| compound | symmetry | system | expt. | functional | mean atomic volume [Å^3/atom] |
|---|---|---|---|---|---|
| NaAlSnO4 | I-4 | - | - | MACE-MPA-0 (machine-learned potential) | 16.3 |
| Zr$_2$CO | R$\bar{3}$m | -1% uniaxial strain along [0001] | - | HSE | 12.4 |
| Sr2OIBr | Ima2 | (100) biaxial strain, ε = -0.75% | - | r²SCAN | 29.9 |
| Cu2SiS3 | Cmc21 | - | - | SG4 | 17.0 |
| VNi$_2$Al$_3$ | P4/mmm | - | - | GGA-PBEsol | 12.5 |
| Pb$_2$Sn$_2$Se$_2$STe | Cm | - | - | HSE | 29.2 |
| HfSi$_2$C$_3$ | Pmm2 | - | - | r²SCAN | 12.1 |
| TiVGe | I4/mmm | - | - | PET-OMat-S (machine-learned potential) | 15.2 |
| Lu$_2$BiSbO$_6$ | R3 | - | - | PET-MAD-S 1.6 (machine-learned potential) | 16.1 |
| KNaHgF$_6$ | P312 | - | - | r²SCAN | 17.9 |
| BaPdGe3 | Fmm2 | - | - | SCAN+rVV10 | 21.2 |
| Cd$_2$Zn$_3$Se$_4$Te | Imm2 | - | - | vdW-DF-C09 | 26.3 |
| PrNiC$_2$ | Amm2 | - | - | r²SCAN | 13.3 |
| sodium orthophosphate | I$\bar{4}$2m | - | - | HSE | 13.6 |
| CsNbCl6 | R-3 | at 4 GPa | - | GGA-PBEsol | 23.6 |
| Ag$_2$VPO$_6$ | C2/m | - | volume 12.33 Å³/atom (diffraction) | r²SCAN | 12.2 |
| Na$_2$LiTl$_2$Br$_5$ | C2/m | - | - | r2SCAN+SOC | 29.8 |
| Cd$_5$S$_3$Se$_2$ | I$\bar{4}$m2 | - | - | Stillinger-Weber (force field) | 25.9 |
| Cs$_3$F$_2$Br | P$\bar{3}$m1 | -4.5% biaxial strain in the (10-10) plane | - | GGA-PBEsol | 30.5 |
| LuInTe2 | R3m | - | - | r²SCAN | 33.3 |
| Ni$_2$CuSn | I$\bar{4}$m2 | - | Ni2CuSn (Fm-3m): volume 13.05 Å³/atom (diffraction) | r²SCAN | 13.0 |
| Hg$_2$Te$_2$Se$_3$S | Cm | -0.75% biaxial strain in the (001) plane | - | r2SCAN+D3(BJ) | 26.6 |
| MgLa$_2$Zn$_3$Al$_4$ | P$\bar{4}$m2 | - | - | AM05 | 20.3 |
| palladium monosilicide | P4/nmm | - | PdSi (Pnma): volume 14.51 Å³/atom (diffraction) | PET-OMAD-S (machine-learned potential) | 14.0 |
| LiVN$_2$ | I$\bar{4}$2d | - | - | vdW-DF-cx | 11.4 |
| VGeSi | I4mm | - | - | PET-OMAD-S (machine-learned potential) | 13.4 |
| Zr$_2$SiGeO$_8$ | I$\bar{4}$m2 | - | - | HSE | 11.3 |
| YSc$_2$Pd$_3$ | P4/mmm | - | - | r2SCAN+rVV10 | 18.8 |
| FrCdI3 | Pm-3m | - | - | LAK | 44.9 |
| Cs$_3$AuC$_4$N$_4$ | R3c | - | - | HSE | 26.7 |
| NbSiC | P4/nmm | - | - | GGA-PBEsol | 11.7 |
| GeSnS2Se2 | Cm | - | - | HSE06+D3(BJ) | 21.7 |